| compound | symmetry | functional | result | experimental value |
|---|---|---|---|---|
| NH₄AgWS₄ | I4̄ | hybrid DFT (HSE06) | calculated smallest direct gap 2.77 eV; calculated band gap with SOC 2.44 eV; calculated spin-orbit-corrected direct band-gap energy 2.74 eV | - |
| Ca₂MgCr₂O₈·2H₂O | P1̄ | hybrid DFT (HSE06) | calculated smallest direct gap 2.43 eV | - |
| KSi₂P₃ | C2/c | hybrid DFT (HSE06) | calculated smallest direct gap 1.77 eV; calculated band gap with SOC 1.68 eV | - |
| AuCsBr₂F | I4/mmm | hybrid DFT (HSE06) | calculated smallest direct gap 0.45 eV; calculated band gap with SOC 0.39 eV; calculated spin-orbit-corrected direct band-gap energy 0.40 eV | - |
| Bi₂CaF₁₂ | P1̄ | hybrid DFT (HSE06) | calculated smallest direct gap 4.99 eV; calculated band gap with SOC 5.03 eV; calculated spin-orbit-corrected direct band-gap energy 5.03 eV | - |
| CsH₂I | Pmmn | hybrid DFT (HSE06) | calculated smallest direct gap 5.40 eV; calculated band gap with SOC 5.10 eV; calculated spin-orbit-corrected direct band-gap energy 5.10 eV | - |
| MgCl₂·12H₂O | P2₁/c | hybrid DFT (HSE06) | calculated smallest direct gap 6.96 eV; calculated band gap with SOC 6.93 eV | - |
| C₆H₆CaCl₂N₂O | Pc | hybrid DFT (HSE06) | calculated smallest direct gap 5.05 eV; calculated band gap with SOC 4.79 eV | - |
| AcBa₂TlF₈ | I4̄m2 | DFT (r2SCAN) | calculated smallest direct gap 5.61 eV; calculated band gap with SOC 5.22 eV | - |
| NaCaBe₂B₂O₆F | Cc | hybrid DFT (HSE06) | calculated smallest direct gap 7.31 eV; calculated band gap with SOC 7.02 eV | - |
| C₈H₂₀Br₄N₂Pb | P2₁/c | hybrid DFT (HSE06) | calculated smallest direct gap 3.30 eV; calculated band gap with SOC 2.53 eV; calculated spin-orbit-corrected direct band-gap energy 2.53 eV | - |
| V₂O₅ | Cmcm | hybrid DFT (HSE06) | calculated smallest direct gap 3.95 eV; calculated band gap with SOC 3.70 eV | V2O5 (Pmmn): smallest direct gap 2.3 eV (powder, diffuse reflectance), band gap 2.4 eV |